HSE06 predicts that alpha-Ga$_4$GeO$_8$ (space group C2/m) has a cell length a of 12.25 angstrom, a b of 3.001 angstrom and a c lattice constant of 9.398 angstrom. Experiment gives it a = 12.169, b = 3.005, c = 9.414 Å (diffraction, on the paper's own axes).